Simulation summary

Task: estimate the r²SCAN result for NiGe2 (C2/m).
Answer: plasma frequency ω_p 5.05 eV, RMS Fermi velocity 7.03 ×10⁵ m/s, ρλ 14.9 ×10⁻¹⁶ Ω m², ħω_p,min 3.52 eV, max. plasma freq. 6.02 eV and electrical resistivity times electron mean free path (ρ·λ) for transport along the best axis 11.1 ×10⁻¹⁶ Ω m²

Task: estimate the r²SCAN result for Ti4Ta2Mo (P-1).
Answer: ρλ along the worst axis 12.8 ×10⁻¹⁶ Ω m²

Q: What does r²SCAN + spin-orbit coupling give for Rb4Mg3VF12 (Im-3m)?
A: The spin magnetization is 0.13 T.

Q: What does r²SCAN give for Cu3SiS4 (Pmn21)?
A: The σ_abs/V for a small spherical nanoparticle in water at λ = 400–700 nm is 1.7 μm²/μm³ and the σ_abs/V for a small spherical nanoparticle in water at λ = 700–1350 nm is 15 μm²/μm³.

Q: What does r²SCAN+rVV10 give for Cs3Au3Bi2 (R-3m)?
A: The mean net atomic charge of Cs from Bader analysis is 0.73 e, the mean net atomic charge of Au from Bader analysis is -0.52 e and the mean net atomic charge of Bi from Bader analysis is -0.32 e.

Q: What does r²SCAN give for La2Pd6Ga (P-3m1)?
A: The B_0 is 117 GPa.

Q: What does r²SCAN give for SrIr3B2 (P6/mmm)?
A: The ρλ along the worst axis is 23.9 ×10⁻¹⁶ Ω m².

Task: estimate the r²SCAN result for Sc2Cr3Ge4 (P21/c).
Answer: Sc 3d partial density of states at the Fermi level per eV per Sc atom 0.61, Cr 3d partial density of states at the Fermi level per eV per Cr atom 0.72, Ge 4s partial density of states at the Fermi level per eV per Ge atom 0.017 and Ge 4p partial density of states at the Fermi level per eV per Ge atom 0.20

Task: estimate the r²SCAN result for HfGa (Pbcm).
Answer: per-atom electron population of the occupied Hf(5d) states 3.0, occupied Hf 5d band center relative to the Fermi level -2.05 eV, per-atom electron population of the occupied Ga(4s) states 1.0, occupied Ga 4s band center relative to the Fermi level -6.74 eV, per-atom electron population of the occupied Ga(4p) states 2.3 and occupied Ga 4p band center relative to the Fermi level -2.88 eV

Task: estimate the r²SCAN result for half-Heusler MnPdSb (F-43m).
Answer: mean net atomic charge of Mn from Bader analysis 0.91 e, mean net atomic charge of Pd from Bader analysis -0.90 e and mean net atomic charge of Sb from Bader analysis -0.01 e

Q: What does r²SCAN+rVV10 give for zinc-blende CdSe?
A: The bulk-to-shear modulus ratio is 3.74, the longitudinal sound velocity v_L is 3.62 km/s, the shear-wave speed c_s is 1.61 km/s, the Debye-averaged speed of sound is 1.81 km/s, the T_Debye is 177 K and the minimum lattice thermal conductivity κ_min is 0.41 W m-1 K-1.
Experimentally, CdSe (P63mc) has a longitudinal speed of sound of 3.68 km/s (polycrystal, 295 K, ultrasonic pulse-echo), a transverse speed of sound of 1.54 km/s (300 K), a mean speed of sound of 1.831 km/s (polycrystal, 295 K, ultrasonic pulse-echo) and a Debye temperature of 182 K.

Q: What does r²SCAN+U give for Cr2TaO6 (P-31m)?
A: The absolute value of eQV_zz/h at the tantalum nucleus is 453 MHz, the highest zero-field quadrupole resonance frequency of the Ta nuclei is 97.1 MHz, the O-site V_zz is -4.16 ×10²¹ V/m², the EFG asymmetry (O) is 0.30, the absolute value of eQV_zz/h at the oxygen nucleus is 2.57 MHz and the highest zero-field quadrupole resonance frequency of the O nuclei is 0.759 MHz.

Q: What does r²SCAN give for RhSnIrO6 (P42nm)?
A: The V/N is 11.1 A^3/atom.

Task: estimate the r²SCAN+rVV10 result for C11H11CdNO5 (P-1).
Answer: modulus of elasticity in shear 8.5 GPa, modulus of elasticity 22.3 GPa, Poisson ratio 0.31, crystal density 1.98 g/cm³, modulus of hydrostatic compression 12.2 GPa and A_U 7.3

Q: What does r²SCAN+U give for Li3Sc2VO6 (P-1)?
A: The per-atom electron population of the occupied Sc(3d) states is 1.3, the mean energy of the filled scandium 3d states measured from the valence band edge is -4.32 eV, the per-atom electron population of the occupied V(3d) states is 3.2, the mean energy of the filled vanadium 3d states measured from the valence band edge is -2.29 eV, the per-atom electron population of the occupied O(2p) states is 5.1 and the mean energy of the filled oxygen 2p states measured from the valence band edge is -3.84 eV.

Q: What does r²SCAN give for Ba2ZnF6 (Cmce)?
A: The B_0 is 70 GPa.

Task: estimate the r²SCAN result for K3Na(NO3)2 (P-3m1).
Answer: V/N 15.2 A^3/atom

Task: estimate the r²SCAN+rVV10 result for LuAgTe2 (P-421m).
Answer: mean net atomic charge of Ag from Bader analysis 0.12 e, mean net atomic charge of Lu from Bader analysis 1.81 e and mean net atomic charge of Te from Bader analysis -0.97 e

Q: What does r²SCAN give for Tm2Ni3B6 (Cmmm)?
A: The average volume of thulium atoms by Bader partitioning is 12.6 Å3, the average volume of nickel atoms by Bader partitioning is 11.2 Å3 and the average volume of boron atoms by Bader partitioning is 8.8 Å3.

Task: estimate the r²SCAN+rVV10 result for CuInGa4Te8 (P-42m).
Answer: theoretical smallest direct gap including spin–orbit coupling (SOC) 0.45 eV

Q: What does r²SCAN give for Ni2IrCu2Zn2 (C2/m)?
A: The Ni 3d partial density of states at the Fermi level per eV per Ni atom is 0.78, the Ir 5d partial density of states at the Fermi level per eV per Ir atom is 0.94, the Cu 3d partial density of states at the Fermi level per eV per Cu atom is 0.11 and the Zn 3d partial density of states at the Fermi level per eV per Zn atom is 0.013.

Q: What does HSE give for AgGa(SeO4)2 (C2/m)?
A: The theoretical minimum direct energy gap is 3.38 eV and the theoretical energy gap including spin-orbit interaction is 3.17 eV.

Q: What does r²SCAN+U give for MgNi2O4 (Cm)?
A: The average volume of magnesium atoms by Bader partitioning is 5.1 Å3, the average volume of nickel atoms by Bader partitioning is 7.8 Å3 and the average volume of oxygen atoms by Bader partitioning is 12.2 Å3.

Q: What does r²SCAN give for La2CoCu3 (Pmm2) (remark: metallic, and in good metals electrons carry most of the heat)?
A: The bulk-to-shear modulus ratio is 6.10, the longitudinal sound velocity v_L is 3.48 km/s, the shear-wave speed c_s is 1.28 km/s, the Debye-averaged speed of sound is 1.45 km/s, the T_Debye is 158 K and the minimum lattice thermal conductivity κ_min is 0.45 W m-1 K-1.

Task: estimate the r²SCAN result for La2MgCo (C2/m).
Answer: σ_abs/V for a small spherical nanoparticle in water at λ = 400–700 nm 19 μm²/μm³ and σ_abs/V for a small spherical nanoparticle in water at λ = 700–1350 nm 5.7 μm²/μm³

Task: estimate the r²SCAN+rVV10 result for Ba2SeS (Pmmn).
Answer: Se-site V_zz -0.77 ×10²¹ V/m², EFG asymmetry (Se) 0.76, S-site V_zz 0.45 ×10²¹ V/m², EFG asymmetry (S) 0.47, absolute value of eQV_zz/h at the sulfur nucleus 0.755 MHz and highest zero-field quadrupole resonance frequency of the S nuclei 0.391 MHz

Q: What does r²SCAN give for TiPd6Cu5 (Cmmm)?
A: The density of states at the Fermi level is 0.34 per eV per atom.

Task: estimate the r²SCAN result for Cs2LiRuH6 (P-3m1).
Answer: V/N 17.2 A^3/atom

Task: estimate the r²SCAN+rVV10 result for Ba2ZnSbAs (P21/m).
Answer: bulk-to-shear modulus ratio 1.92, longitudinal sound velocity v_L 3.23 km/s, shear-wave speed c_s 1.79 km/s, Debye-averaged speed of sound 2.00 km/s, T_Debye 182 K and minimum lattice thermal conductivity κ_min 0.36 W m-1 K-1

Q: What does r²SCAN+rVV10 give for LaAgTe2 (P-421m)?
A: The Te-site V_zz is 19.0 ×10²¹ V/m² and the EFG asymmetry (Te) is 0.70.

Task: estimate the r²SCAN shifted to the HSE06 gap result for ReP2O7 (P21).
Answer: refractive index at 589 nm approximately along c* 1.73, RI at 589 nm (along b) 1.77 and n(589 nm) at 9° from the a axis 1.79

Task: estimate the r²SCAN+rVV10 result for Ba8P5I (I-4).
Answer: Ba–P nearest-neighbor distance 3.16 angstrom and Ba–I nearest-neighbor distance 3.49 angstrom